Simulation summary

HSE06 run on NiHfAs2 (space group Pnma) finished: calculated E_gap = 0.00 eV
HSE06 run on Hf₃Si, slab cut parallel to the (100) plane, ca. 11 Å thick, outermost hafnium exchanged for manganese finished: calculated E_gap = 0.00 eV
r2SCAN run on B₃PAsSb (space group Cm), (010) surface plane, 6.8 Å slab finished: calculated E_gap = 0.77 eV
HSE06 run on CrB-type NbB, (100) surface plane, 4.9 Å slab finished: calculated E_gap = 0.00 eV [experiment: bulk NbB (Cmcm): band gap = 0 eV (a metal, no gap)]
r2SCAN run on Y₂Ni₃Cu (space group P6₃/mmc), (101̄0) surface plane, 8.8 Å slab finished: calculated E_gap = 0.00 eV
PBEsol run on MoPd2 (space group R-3m), (10-11) surface, 11.9 Å film finished: calculated E_gap = 0.00 eV
r2SCAN run on Ba₂Pt₃Zn₆ (space group P6̄2m), (101̄0) surface plane, 20.3 Å slab finished: calculated E_gap = 0.00 eV
PBEsol run on RbLiCd₃O₄ (space group Cm), (010) surface plane, 3.7 Å slab finished: calculated E_gap = 1.50 eV